triclinic C$_5$H$_4$N$_2$O$_3$S$_2$ (space group P$\bar{1}$), at 1.5 GPa; HSE12s; calculated band gap: 2.9 eV
MgHf2Ni4Al (space group P-3m1), +0.5% biaxial strain in the (10-10) plane; mBEEF; calculated band gap: 0.0 eV
monoclinic Sc$_6$SnGeSe$_4$ (space group C2/m); HSE; calculated band gap: 0.0 eV
monoclinic C$_2$F$_6$Se (space group P2$_1$/m), at 3 GPa; evGW0@r²SCAN; calculated band gap: 6.5 eV
rhombohedral strontium lutetium hafnium oxide (SrLu$_2$HfO$_6$) (space group R$\bar{3}$), on the lattice of SrLa2HfO6; DD-RSH-CAM; calculated band gap: 6.2 eV
K2NiF4-type distrontium titanate; HSE03; calculated band gap: 3.2 eV; vs experimental value: optical gap = 3.46 eV (from a Tauc plot for an indirect gap, at an unstated temperature, by diffuse reflectance, on a powder)
trigonal hafnium niobium platinum sulfide (HfNbPtS$_6$) (space group P3m1), -3% biaxial strain in the (0001) plane; HSE06+D3(BJ); calculated band gap: 0.0 eV
monoclinic Mg$_2$Y$_2$Rh$_4$SnSi$_3$ (space group C2/m); vdW-DF2; calculated band gap: 0.0 eV
tetragonal magnesium beryllium zinc telluride (Mg$_2$BeZn$_2$Te$_5$) (space group I$\bar{4}$m2), -2.4% uniaxial strain along [110]; MS0; calculated band gap: 2.2 eV
FeCoNi2 (space group I4/mmm), +2.4% biaxial strain in the (001) plane; WC; calculated band gap: 0.0 eV
orthorhombic Ba$_2$Sr$_2$Se$_3$Te (space group Pmmm), +1% biaxial strain in the (001) plane; HSE; calculated band gap: 2.7 eV
hexagonal Bi$_2$Si$_3$S$_9$ (space group P6$_3$/m); HSE12; calculated band gap: 3.1 eV
tetragonal La$_2$TiZnAs$_2$O$_2$ (space group P$\bar{4}$m2); LAK; calculated band gap: 0.0 eV
MoNi2Ga (space group P4/mmm); LAK; calculated band gap: 0.0 eV
rhombohedral In$_4$Al$_3$P$_6$As (space group R3m); HSE; calculated band gap: 1.9 eV
triclinic C$_{14}$H$_{10}$N$_4$ (space group P$\bar{1}$); revPBE0; calculated band gap: 4.3 eV